BaMo6O10 (Pnma): theory against experiment

Volume. Calculations give 12.7 Å³/atom with r²SCAN+U. Experiment gives 11.85 Å³/atom (diffraction).